{"formula": "Sb2O5", "sg": "C2/c", "xc": "HSE06 hybrid DFT", "unit-cell parameter a [Å]": 12.684, "b lattice parameter [Å]": 4.801, "lattice parameter c [Å]": 5.442, "beta [degrees]": 103.66, "experiment": "a = 12.65, b = 4.78, c = 5.42 Å (powder, X-ray diffraction, on the paper's own axes)"}
{"formula": "Cs2Hg3I8", "sg": "Cm", "xc": "r2SCAN meta-GGA", "unit-cell parameter a [Å]": 7.513, "b lattice parameter [Å]": 22.354, "lattice parameter c [Å]": 7.915, "beta [degrees]": 109.30}
{"formula": "demicheleite-(Cl) (BiSCl)", "sg": "Pnma", "xc": "HSEsol", "unit-cell parameter a [Å]": 7.660, "b lattice parameter [Å]": 3.948, "lattice parameter c [Å]": 10.253, "experiment": "a = 7.751, b = 3.995, c = 9.992 Å (diffraction, on the paper's own axes)"}
{"formula": "cubic spinel Ge3N4", "xc": "HSEsol", "unit-cell parameter a [Å]": 8.143, "experiment": "a = 8.213 Å (powder, X-ray diffraction)"}